First-principles data

WV3S6Te2 (P3m1) | HSE06 | magnetic moment 0.25 μB/atom
MnAu2Ga (Fm-3m) | HSEsol | magnetic moment 1.10 μB/atom
NbVRh4Sn2 (Cmmm) | r2SCAN+SOC (remark: not the ground state) | magnetic moment 0.28 μB/atom
beta-cobalt pyrophosphate | optB88-vdW+U | magnetic moment 0.55 μB/atom
Mn2CoIn (F-43m) | HSE06 (remark: not the ground state) | magnetic moment 2.62 μB/atom [observed: saturation moment per atom 0.475 μB (polycrystal, 5 K, SQUID)]
Na2MoOF5 (I4mm) | GGA-PBEsol | magnetic moment 0.11 μB/atom
Zr2CrAu (Fm-3m), lattice fixed to that of Zr2MoAu | MS-B86bl | magnetic moment 0.50 μB/atom
KNdSe2 (R-3m) | r2SCAN+SOC | magnetic moment 0.75 μB/atom
SnFe3Ge2 (P6/mmm) | GGA-PBEsol | magnetic moment 0.56 μB/atom
Ba2FeLi (R3m) | HSE06 | magnetic moment 0.00 μB/atom
MgTaCo2 (P4/mmm) | HSE06 | magnetic moment 0.49 μB/atom
Ta10CoCu (C2/m) | r²SCAN | magnetic moment 0.08 μB/atom